ZrTaAl2 (#123) was studied in PBEsol, where its bulk modulus B equals 136 GPa. Within PET-OMAD-S (machine-learned potential), C (#227) (at a pressure of 12 GPa) is found to have a bulk modulus B of 472 GPa. When C (diamond, Fd-3m) at ambient pressure is measured, the bulk modulus is 442 GPa (ultrasonic measurement).